We ran r2SCAN on pre-perovskite PbTiO3 (I4/m) and found that its shear modulus is 42 GPa and its Young's modulus is 104 GPa. Experiment gives PbTiO3 (P4mm) a Young's modulus of 81 GPa (298 K).

We ran r²SCAN+U on CrRe2O2F7 (C2/c) and found that its shear modulus is 38 GPa and its Young's modulus is 82 GPa.

We ran r2SCAN on D019 ZrNi3 (P63/mmc) and found that its shear modulus is 78 GPa and its Young's modulus is 205 GPa.

We ran r2SCAN on NaMnGe (P4/nmm) and found that its shear modulus is 19 GPa and its Young's modulus is 48 GPa.

We ran r2SCAN on SnTeS4 (P2/c) and found that its shear modulus is 13 GPa and its Young's modulus is 34 GPa.

When Co4B6O13 (I-43m) is calculated with r²SCAN+U, the shear modulus is 94 GPa and the Young's modulus is 243 GPa.

When ThZr5Ni2 (Amm2) is calculated with PBEsol, the shear modulus is 28 GPa and the Young's modulus is 78 GPa.

We ran r2SCAN on roaldite (Fe4N) and found that its shear modulus is 21 GPa and its Young's modulus is 60 GPa. Measurements on it find a Young's modulus of 159 GPa (powder, nanoindentation).

We ran r²SCAN+U on spinel ZnFe2O4 and found that its shear modulus is 75 GPa and its Young's modulus is 199 GPa. Measurements on it find a shear modulus of 62.5 GPa (single crystal, Hill average of ultrasonic elastic constants of Watanabe et al.).

When La2Ti2O3Te2 (I4/mmm) is calculated with r²SCAN+U, the shear modulus is 47 GPa and the Young's modulus is 116 GPa.

We ran PBEsol on FePd3Si2 (P21/m) and found that its shear modulus is 47 GPa and its Young's modulus is 132 GPa.

We ran r²SCAN+rVV10 on V2O5 (P21/m) (no spin) and found that its shear modulus is 29.2 GPa and its Young's modulus is 74.1 GPa.

When Tl2PoTe3 (R-3m) is calculated with r2SCAN, the shear modulus is 9 GPa and the Young's modulus is 24 GPa.

When ThTe2 (P-62m) is calculated with PBEsol, the shear modulus is 28 GPa and the Young's modulus is 76 GPa.

When bixbyite Ti2O3 (Ia-3) is calculated with r²SCAN+U, the shear modulus is 65 GPa and the Young's modulus is 175 GPa. When Ti2O3 (R-3c) is measured, the shear modulus is 94.5 GPa.

We ran r²SCAN+U on K2MnV2O7 (P-421m) and found that its shear modulus is 17 GPa and its Young's modulus is 44 GPa.

When FeCoGa (P-3m1) is calculated with r2SCAN, the shear modulus is 48 GPa and the Young's modulus is 131 GPa.

We ran r2SCAN on perovskite BaZrS3 (Pnma) and found that its shear modulus is 31 GPa and its Young's modulus is 77 GPa. Experiment gives it a Young's modulus of 84.2 GPa (single crystal, nanoindentation).

We ran r2SCAN on Y3RuO7 (C2221) and found that its shear modulus is 83 GPa and its Young's modulus is 211 GPa.

When La2Co4Cu5Ag (Cmmm) is calculated with r2SCAN, the shear modulus is 41 GPa and the Young's modulus is 109 GPa.

When Li3Mn4CuP4 (Pccm) is calculated with r2SCAN, the shear modulus is 45 GPa and the Young's modulus is 108 GPa.

When Nb2Tc (I4/mmm) is calculated with r2SCAN, the shear modulus is 100 GPa and the Young's modulus is 261 GPa.

When BaIrO4 (Pm) is calculated with r2SCAN, the shear modulus is 35 GPa and the Young's modulus is 91 GPa.

We ran r2SCAN on LaPtIn (P-62m) and found that its shear modulus is 31 GPa and its Young's modulus is 85 GPa.